Calculated properties

- double perovskite Ba2ZnMoO6, at 12 GPa: PBEsol (remark: without LO-TO splitting) ω_max(Γ) 842 cm⁻¹; vs experimental value: Ba2ZnMoO6 (Fm-3m) at ambient pressure: highest zone-centre phonon = 785 cm⁻¹ (powder, Raman)
- Al2B2N3As [Pmm2]: GW (G0W0 from PBE) theoretical direct gap Eg,dir 2.052 eV
- GeC5 [P3m1]: GFN1-xTB (tight binding) conduction-band effective mass 0.90 m₀
- KMgSb [P4/nmm]: PET-OMat-S (machine-learned potential) wavenumber of the lowest-lying optical phonon at the Brillouin zone centre (negative if imaginary) 73.58 cm⁻¹
- beryllium [Fm-3m]: PBEsol theoretical band-gap energy 0.00 eV; vs experimental value: Be (P63/mmc): band gap = 0 eV (a metal, no gap)
- BaFe2Ta2O9 [I4/mmm]: r2SCAN net magnetization 0.00 μB/atom
- CdZn3O4 [P-43m]: TPSS conduction-band effective mass 0.07 m₀
- Pb9Si7 [Cm]: LAK DOS within ~0.4 eV of EF 0.144 states/eV per atom